At the GGA-PBEsol level, Ti8Ta2C5 [P-1] shows an electronic DOS in a window of about ±0.4 eV centered on the Fermi energy of 0.635 states/eV per atom.
According to GGA-PBEsol, substitutional calcium on the vanadium site in A15 V<sub>3</sub>Pd [Pm-3n] (with 4.17% calcium) has an electronic DOS in a window of about ±0.4 eV centered on the Fermi energy of 1.241 states/eV per atom.
At the GGA-PBEsol level, substitutional mercury on the aluminum site (6-fold site) in Nb<sub>6</sub>Al<sub>7</sub> intermetallic [R-3m] (1/28 substitution) shows an electronic DOS in a window of about ±0.4 eV centered on the Fermi energy of 0.573 states/eV per atom.
According to r²SCAN, substitutional platinum on the silver site (site 2 of 4) in Ag<sub>7</sub>Cu<sub>2</sub> intermetallic [P-3m1] (1/28 substitution) has an electronic DOS in a window of about ±0.4 eV centered on the Fermi energy of 0.260 states/eV per atom.
According to r²SCAN, a neutral magnesium vacancy in Mg<sub>2</sub>Ga<sub>5</sub> intermetallic [I4/mmm] (28 atoms per supercell) has an electronic DOS in a window of about ±0.4 eV centered on the Fermi energy of 0.285 states/eV per atom.
At the GGA-PBEsol level, substitutional platinum on the palladium site in Pd<sub>2</sub>AuCu<sub>3</sub> intermetallic [P4/mmm] (1/8 substitution) shows an electronic DOS in a window of about ±0.4 eV centered on the Fermi energy of 0.389 states/eV per atom.
At the rev-vdW-DF2 level, substitutional platinum on the iridium site in barium iridium bismuth nitride (Ba<sub>2</sub>IrBiN) [P4/mmm] (1/6 substitution) shows an electronic DOS in a window of about ±0.4 eV centered on the Fermi energy of 0.389 states/eV per atom.
According to MS-B86bl, substitutional molybdenum on the iron site (next to 8 Fe) in Mn<sub>7</sub>Fe<sub>9</sub> intermetallic [Pm-3m] (1/18 substitution) has an electronic DOS in a window of about ±0.4 eV centered on the Fermi energy of 0.903 states/eV per atom, a spin polarization ratio near the Fermi energy of 74.09 %, a total spin moment per cell of 49.04 μB and a largest atomic spin magnetic moment of 2.587 μB.
According to r²SCAN, a neutral silver vacancy (11-fold site) in SrMgAg<sub>5</sub> intermetallic [I-4m2] (28 atoms per supercell) has an electronic DOS in a window of about ±0.4 eV centered on the Fermi energy of 0.355 states/eV per atom.
At the GGA-PBEsol level, a neutral Pd-on-Pt antisite in Sc4Pt2PdCu [R-3m] (32-atom cell) shows an electronic DOS in a window of about ±0.4 eV centered on the Fermi energy of 0.675 states/eV per atom.
According to r²SCAN, substitutional palladium on the silver site (site 4 of 9) in Au<sub>3</sub>Ag<sub>9</sub>Sn<sub>4</sub> intermetallic [P3m1] (with 2.78% palladium) (remark: doubtful) has an electronic DOS in a window of about ±0.4 eV centered on the Fermi energy of 0.339 states/eV per atom.
At the r2SCAN-L level, ScHf2ZrN4 [P2/m] shows an electronic DOS in a window of about ±0.4 eV centered on the Fermi energy of 0.292 states/eV per atom.
At the HSE06 level, substitutional silicon on the aluminum site in RhCuAl<sub>2</sub> intermetallic [Fm-3m] (1/16 substitution) shows an electronic DOS in a window of about ±0.4 eV centered on the Fermi energy of 0.298 states/eV per atom.
At the MGGAC level, neutral oxygen at an interstitial site in Sc<sub>4</sub>ZrCu intermetallic [P4/mmm] (24 atoms per supercell) shows an electronic DOS in a window of about ±0.4 eV centered on the Fermi energy of 0.982 states/eV per atom.
At the MS-PBEl level, a neutral hafnium-on-vanadium antisite (site 2 of 2) in hafnium vanadium carbide (HfV<sub>3</sub>C<sub>4</sub>) [R-3m] (32 atoms per supercell) shows an electronic DOS in a window of about ±0.4 eV centered on the Fermi energy of 0.419 states/eV per atom.
According to rMS-RPBEl, substitutional gold on the tin site in Ti<sub>2</sub>Sn intermetallic [P6<sub>3</sub>/mmc] (1/12 substitution) has an electronic DOS in a window of about ±0.4 eV centered on the Fermi energy of 0.937 states/eV per atom.
According to r²SCAN, substitutional lanthanum on the titanium site in delta′-Ti<sub>2</sub>N [I4<sub>1</sub>/amd] (1/20 substitution) has an electronic DOS in a window of about ±0.4 eV centered on the Fermi energy of 0.539 states/eV per atom.
According to HSE06, Ta<sub>4</sub>Mn<sub>5</sub>NbNi<sub>2</sub> intermetallic [C2/m] has an electronic DOS in a window of about ±0.4 eV centered on the Fermi energy of 0.551 states/eV per atom and a formation energy referenced to the R-3m phases of Ta<sub>2</sub>Nb<sub>3</sub>Ni and Ta<sub>2</sub>Mn<sub>3</sub>Ni of 15.76 meV per atom.
According to HSEsol, substitutional antimony on the tellurium site in Ag2 Ge1 Hg1 S2 Te2 [Fmm2] (1/8 substitution) has an electronic DOS in a window of about ±0.4 eV centered on the Fermi energy of 0.097 states/eV per atom.
According to r²SCAN, calcium iridium boride (Ca<sub>3</sub>Ir<sub>2</sub>B) [C2/c] has an electronic DOS in a window of about ±0.4 eV centered on the Fermi energy of 0.437 states/eV per atom.
According to LDA, Zn substituting for Cu in Cu2Al3 [P-3m1] (1 in 12) has an electronic DOS in a window of about ±0.4 eV centered on the Fermi energy of 0.294 states/eV per atom.
At the r²SCAN level, calcium scandium selenide (CaScSe<sub>2</sub>) [P4/nmm] shows an electronic DOS in a window of about ±0.4 eV centered on the Fermi energy of 0.393 states/eV per atom.
At the SCAN+rVV10 level, Mg<sub>2</sub>AuAg intermetallic [Fm-3m] shows an electronic DOS in a window of about ±0.4 eV centered on the Fermi energy of 0.262 states/eV per atom.
At the HSE06 level, S4 Se4 Sn1 W3 [Pm] shows an electronic DOS in a window of about ±0.4 eV centered on the Fermi energy of 0.155 states/eV per atom.
At the HSE06 level, Lu2SeS [P4/mmm] shows an electronic DOS in a window of about ±0.4 eV centered on the Fermi energy of 0.353 states/eV per atom and a formation energy referenced to the Fm-3m phases of LuS and LuSe of 28.14 meV per atom.
According to MS-B86bl, D019 Fe<sub>3</sub>Ga [P6<sub>3</sub>/mmc] has an electronic DOS in a window of about ±0.4 eV centered on the Fermi energy of 0.630 states/eV per atom, a spin polarization ratio near the Fermi energy of -37.75 % and a largest atomic spin magnetic moment of 2.401 μB. When Fe3Ga (Fm-3m) is measured, the ordered moment is 2.5 μB (for Fe).
At the GGA-PBEsol level, Ni<sub>2</sub>ZnSnPb<sub>3</sub> intermetallic [Cm] shows an electronic DOS in a window of about ±0.4 eV centered on the Fermi energy of 0.433 states/eV per atom and a formation energy referenced to the R-3m phases of Ni<sub>2</sub>ZnSn<sub>4</sub> and Ni<sub>2</sub>ZnPb<sub>4</sub> of 0.902 meV per atom.
At the BEEF-vdW level, substitutional iridium on the cobalt site (site 2 of 4) in TaNb<sub>2</sub>MoCo<sub>8</sub> intermetallic [P3m1] (1/24 substitution) shows an electronic DOS in a window of about ±0.4 eV centered on the Fermi energy of 1.473 states/eV per atom, a spin polarization ratio near the Fermi energy of -4.69 %, a total spin moment per cell of 6.801 μB and a largest atomic spin magnetic moment of 0.612 μB.
According to optB88-vdW, zirconium platinum germanide (ZrPtGe) [Pnma] has an electronic DOS in a window of about ±0.4 eV centered on the Fermi energy of 0.299 states/eV per atom.
According to HSEsol, a neutral Zr-on-Ti antisite (site 2 of 2) in Ti2Zr2MoC5 [R3m] (40-atom cell) has an electronic DOS in a window of about ±0.4 eV centered on the Fermi energy of 0.171 states/eV per atom.
According to HSE06, neutral oxygen at an interstitial site in Y<sub>3</sub>ScIr<sub>4</sub> intermetallic [P4/mmm] (32 atoms per supercell) has an electronic DOS in a window of about ±0.4 eV centered on the Fermi energy of 0.279 states/eV per atom.
At the r2SCAN+SOC level, In substituting for Sb in A15 V3Sb [Pm-3n] (1 in 8) shows an electronic DOS in a window of about ±0.4 eV centered on the Fermi energy of 0.884 states/eV per atom.